Q: What does DFT-PBE give for LuCu$_5$S$_4$ (P2/c, #13)?
A: The E$_{form}$ is -0.59 eV per atom.

Q: What does DFT-r2SCAN give for Ta$_2$Ru (I4/mmm, #139)?
A: The volume is 16.5 Å3/atom.

Q: What does DD-r²SCANH with spin-orbit coupling give for scheelite-type potassium pertechnetate?
A: The theoretical VBM–CBM gap is 6.76 eV.

Task: estimate the DFT-r2SCAN result for FeCoRhSi (F-43m).
Answer: mass density 8.39 g/cm³, energy relative to competing phases 107 meV atom⁻¹, atomisation energy per atom 5.31 eV per atom and density of states at the Fermi level 0.66 per eV per atom

Q: What does r²SCAN+rVV10 give for AgBiSnSe$_3$ (P3m1, #156)?
A: The net magnetic moment μ is 0.00 Bohr magnetons per atom.

Task: estimate the DFT-r2SCAN result for Na3Mg4Zn6 (P6/mmm).
Answer: mass density 3.70 g/cm³, energy relative to competing phases 98 meV atom⁻¹, atomisation energy per atom 1.47 eV per atom and density of states at the Fermi level 0.35 per eV per atom

Q: What does DFT-HSE06 give for lanthanum yttrium sulfide (LaYS$_3$) (Cmcm, #63)?
A: The theoretical VBM–CBM gap is 1.62 eV.
When LaYS3 (P21/m) is measured, the band gap is 2.0 eV (at an unstated temperature).

Q: What does r²SCAN+U+rVV10 give for nickel orthosilicate (Ni$_2$SiO$_4$) (Cmmm, #65)?
A: The volume is 9.7 Å3/atom.
In experiments on Ni2SiO4 (Pnma), the volume is 10.10 Å³/atom (298 K, diffraction).